Computed values

SCAN run on Nb2Zr2HfN5 (I4mm, No. 107) finished: DOS within ~0.2 eV of EF = 0.338 states/eV per atom
PBE run on Ni4Pt4Ge3Si5 (Pm, No. 6) (remark: doubtful: it includes the strain energy of another functional's geometry) finished: E_f = -0.47 eV atom⁻¹
r²SCAN run on rock-salt BaSe finished: atomic volume = 37.1 Å^3/atom [lab value: volume = 35.94 Å³/atom (diffraction)]
SevenNet-0 (machine-learned potential) run on BiTiCa2O6 (Fm-3m, No. 225) finished: atomic volume = 14.0 Å^3/atom
PBEsol run on Al4PAs2Sb (Pmm2) finished: bulk modulus B = 70 GPa
PET-OMat-S (machine-learned potential) run on B2 CuSc (Pm-3m, No. 221) finished: bulk modulus B = 86 GPa
PBE run on cubic TiPbO3 (Pm-3m, No. 221), external pressure of 5 GPa finished: unit-cell parameter a = 3.933 angstrom, mass per unit volume = 8.274 g/cc, mean distance to the closest neighbouring atom = 2.129 angstrom, d_min(Pb–first shell) = 2.781 angstrom, maximum distance from Pb to its first-shell neighbors = 2.781 angstrom, relative change in volume ΔV/V0 = -2.693 % [lab value: TiPbO3 (P4mm) at ambient pressure: density = 7.9 g/cm³ (single crystal); TiPbO3 (cubic perovskite, Pm-3m) at ambient pressure: a = 3.96 Å]
LDA run on Pt5Mo (Cm, No. 8) finished: atomic volume = 14.7 Å^3/atom
PBE+D3(BJ) run on TiSSe (P-3m1, No. 164) finished: elastic modulus C33 = 60.13 GPa, elastic modulus C44 = 21.79 GPa
PBE run on CsCl-type RuSi (Pm-3m, No. 221), +1% equibiaxial strain in (001) finished: mass per unit volume = 8.356 g/cc, mean distance to the closest neighbouring atom = 2.555 angstrom, d_min(Si–first shell) = 2.555 angstrom, maximum distance from Si to its first-shell neighbors = 2.555 angstrom, (001) out-of-plane strain = -0.525 % [lab value: unstrained RuSi (β, B2, Pm-3m): density = 8.5 g/cm³]
r²SCAN run on HfTa3O8 (Immm) (remark: doubtful: it includes the strain energy of another functional's geometry) finished: E_f = -3.05 eV atom⁻¹
HSE06 run on zinc-blende GaAs, -0.75% equibiaxial strain in (001) finished: theoretical smallest valence-to-conduction band gap at the same k-point = 1.079 eV [lab value: unstrained GaAs (zincblende, F-43m): band gap = 1.42 eV (300 K, spectroscopic ellipsometry)]
LDA run on Zr3C2 (P63/mmc, No. 194), external pressure of 4 GPa finished: DOS within ~0.2 eV of EF = 0.212 states/eV per atom
PBEsol run on Ni2Pd2SiGe3 (Pm, No. 6), +1% equibiaxial strain in (001) finished: atomic volume = 14.3 Å^3/atom
PBEsol run on RbLiTa2O6 (Pmm2) (remark: doubtful) finished: directionally averaged hole effective mass (harmonic mean) = 1.706 m_0
PBEsol run on MgZnW2O8 (P2), +2.4% uniaxial strain along [001], other dimensions held finished: conduction-band effective mass = 2.14 m_0
PBEsol run on AgPtLa2Ge2 (P-6m2, No. 187) finished: E_f = -0.86 eV atom⁻¹
PBEsol run on Ag (Fm-3m, No. 225) finished: bulk modulus B = 120 GPa [lab value: bulk modulus = 100.7 GPa (300 K)]
PBEsol run on ZrHf3O8 (P-4m2), on the lattice of ZrTi3O8 finished: theoretical energy band gap = 4.18 eV
PET-OMAD-S (machine-learned potential) run on m-Ni4B3, -1.5% equibiaxial strain in (100) finished: atomic volume = 8.1 Å^3/atom [lab value: unstrained Ni4B3 (C2/c): volume = 8.52 Å³/atom (diffraction)]
r²SCAN run on HfS2 (P21/c) finished: atomic volume = 20.2 Å^3/atom
r²SCAN run on AlGa2BN4 (P3m1, No. 156), external pressure of 6 GPa finished: theoretical energy band gap = 3.67 eV
PBE run on Cs2TiWBr6 (P-3m1) (remark: doubtful) finished: DOS within ~0.2 eV of EF = 0.310 states/eV per atom
r²SCAN run on Hf2CaBaO6 (I-42m, No. 121) (remark: doubtful) finished: directionally averaged hole effective mass (harmonic mean) = 1.352 m_0